In the lab, CsCaCO3F (P-62m) shows a volume of 16.19 Å³/atom (293 K, diffraction).
Task: estimate the r2SCAN result for CsCaCO₃F (P6̄m2, no. 187).
Answer: mean atomic volume 16.1 Å^3/atom

Q: What does r2SCAN give for intermetallic PdAg₃ (I4/mmm, no. 139)?
A: The mean atomic volume is 16.6 Å^3/atom.